First-principles data

We ran r2SCAN+rVV10 on CuGeF4 in C2/c (at 3 GPa) and found that its volume is 12.3 Å³ per atom.
We ran r2SCAN+rVV10 on rhombohedral LaRhH$_6$ in R-3m, no. 166 and found that its volume is 9.1 Å³ per atom.
When SbNS2Cl6 in Immm (at 4 GPa) is calculated with rev-vdW-DF2, the volume is 21.7 Å³ per atom. Measurements on SbNS2Cl6 (Immm) at ambient pressure find a volume of 26.22 Å³/atom (diffraction).
We ran MACE-MPA-0 (machine-learned potential) on tetragonal Ru$_4$Cu in I4/m, no. 87 and found that its volume is 13.5 Å³ per atom.
We ran r²SCAN on orthorhombic NiAu$_2$Cu$_5$ in Pmmm, no. 47 and found that its volume is 13.0 Å³ per atom.
We ran BEEF-vdW on tetragonal FePd$_2$Pt$_5$ in I4/mmm, no. 139 (at 1.5 GPa) and found that its volume is 15.4 Å³ per atom.
We ran GGA-PBEsol on Mg2Cd3ZnS6 in P2/m (-1% uniaxial strain along [001]) and found that its volume is 18.5 Å³ per atom.
We ran GGA-PBEsol on tetragonal Ti$_{10}$FeCo in I4/mmm, no. 139 and found that its volume is 15.2 Å³ per atom.
When tetragonal Sr$_2$Ca$_2$AsBiO in I4mm, no. 107 ((110)-plane biaxial strain: +1.5%) is calculated with GGA-PBEsol, the volume is 26.8 Å³ per atom.
When monoclinic Au$_2$Ag$_2$Sn in C2/c, no. 15 is calculated with GGA-PBEsol, the volume is 18.0 Å³ per atom.
When A15 Cr$_3$Ge (+1% [111] uniaxial strain) is calculated with AM05, the volume is 11.6 Å³ per atom.
We ran GGA-PBEsol on Sr6TaO8 in Fm-3m (-1% biaxial strain in the (001) plane) and found that its volume is 16.9 Å³ per atom.
When triclinic Cs$_4$AuI$_2$Cl in P-1, no. 2 is calculated with r²SCAN, the volume is 52.6 Å³ per atom.
When cubic PrAg₇O₁₂ in No. 204 (+0.75% [110] uniaxial strain) is calculated with r²SCAN, the volume is 12.1 Å³ per atom.
When trigonal Pd$_2$AsTe$_3$ in P-3m1, no. 164 is calculated with GGA-PBEsol, the volume is 22.4 Å³ per atom.
We ran r2SCAN+D3(BJ)-ATM on hexagonal SrAgSn in P-6m2, no. 187 and found that its volume is 27.2 Å³ per atom.
When monoclinic Y$_2$ZnSnO$_6$ in C2/m, no. 12 is calculated with SevenNet-l3i5+D3(BJ) (machine-learned potential), the volume is 12.6 Å³ per atom.
When ScPd6Sb in P4/mmm (+1.2% biaxial strain in the (100) plane) is calculated with GGA-PBEsol, the volume is 15.8 Å³ per atom.
When tetragonal Pd$_6$IrPt in P4/mmm, no. 123 is calculated with SevenNet-l3i5 (machine-learned potential), the volume is 15.3 Å³ per atom.
When Cr3Sn in Pm-3n is calculated with GGA-PBEsol, the volume is 13.3 Å³ per atom.
We ran GGA-PBEsol on hexagonal CeLi$_2$Zn$_3$ in P6/mmm, no. 191 and found that its volume is 16.9 Å³ per atom.
We ran OFR2 on Pd2AuAgSn4 in P-3m1 (+1% uniaxial strain along [0001]) and found that its volume is 21.1 Å³ per atom.
When CsCl-type CoSi ((001)-plane biaxial strain: -3%) is calculated with r2SCAN-L, the volume is 10.5 Å³ per atom.
We ran HSEsol on orthorhombic Ta$_5$WNb$_6$ in Immm, no. 71 and found that its volume is 17.4 Å³ per atom.
We ran HSE06+D3 on ScTaS4 in P2/m (+1.6% biaxial strain in the (100) plane) and found that its volume is 22.1 Å³ per atom.
When rhombohedral Sr$_4$Pd$_2$Au in R-3m, no. 166 (ordering with R-3m symmetry, 100% of pairs unlike) is calculated with PET-OMat-S (machine-learned potential), the volume is 31.1 Å³ per atom.
When cubic CdSe in Fm-3m, no. 225 is calculated with GGA-PBEsol, the volume is 22.2 Å³ per atom. In experiments on CdSe (P63mc), the volume is 28.05 Å³/atom (diffraction).
We ran GGA-PBEsol on trigonal Sr$_2$CN$_2$H$_2$ in P-3m1, no. 164 and found that its volume is 16.6 Å³ per atom.
When hexagonal BaSn$_5$ in P6/mmm, no. 191 is calculated with HISS, the volume is 29.9 Å³ per atom.
When orthorhombic RhAgPtNiAl$_4$ in Pmmm, no. 47 is calculated with DFT-LDA, the volume is 13.4 Å³ per atom.
We ran PET-OMAD-S+D3(BJ) (machine-learned potential) on monoclinic C$_4$O$_2$Se$_4$ in P2$_1$/c, no. 14 (at 1.5 GPa) (remark: doubtful: it relaxed to a cell whose proportions differ from the given one's by over 8%) and found that its volume is 15.9 Å³ per atom.
We ran SevenNet-0 (machine-learned potential) on cubic Sc$_2$GeO$_4$ in Fd-3m, no. 227 and found that its volume is 13.7 Å³ per atom.